Calculated properties

When AgNi2AlO4 in #121 (on the lattice of AgZn2AlO4) is calculated with HSE06, the maximum atom-resolved spin moment is 1.647 μ_B. When CaCoOS in #36 (+4.5% shear strain between [010] and [100]) is calculated with SCAN+rVV10, the maximum atom-resolved spin moment is 2.389 μ_B. When unstrained CaCoOS (P63mc) is measured, the ordered moment is 2.72 μB (for Co, 8 K, neutron powder diffraction). We ran DD-r2SCANH on ZnNiO2 in #47 and found that its maximum atom-resolved spin moment is 1.662 μ_B. We ran HSE12s on GdRbO2 in #166 and found that its maximum atom-resolved spin moment is 6.965 μ_B. When Li3CeBi2 in #164 (+1.5% biaxial strain in the (10-10) plane) is calculated with r2SCAN+SOC, the maximum atom-resolved spin moment is 1.019 μ_B and the maximum absolute local orbital moment is 0.229 μ_B. When γ-Ni2SiO4 is calculated with HSE06, the maximum atom-resolved spin moment is 1.742 μ_B. In the lab, Ni2SiO4 (Pnma) shows an ordered moment of 2.08 μB (for Ni, the larger of two sites' moments, at 2 K, by neutron diffraction, on a powder). When 1T-Li2NiO2 is calculated with r2SCAN, the maximum atom-resolved spin moment is 1.654 μ_B. We ran HSE06 on Sr8CoIrAu2 in #139 (remark: doubtful) and found that its maximum atom-resolved spin moment is 2.127 μ_B. When MgHg2MnTe4 in #115 is calculated with EV93 (remark: not the ground state), the maximum atom-resolved spin moment is 4.314 μ_B. When CaNi4O8 in #166 (+1.5% biaxial strain in the (0001) plane, other dimensions held) is calculated with optB86b-vdW+U, the maximum atom-resolved spin moment is 1.785 μ_B. We ran HSE06 on CoPb2I6 in #12 and found that its maximum atom-resolved spin moment is 2.633 μ_B. We ran HISS on ZnRhF6 in #148 and found that its maximum atom-resolved spin moment is 0.719 μ_B.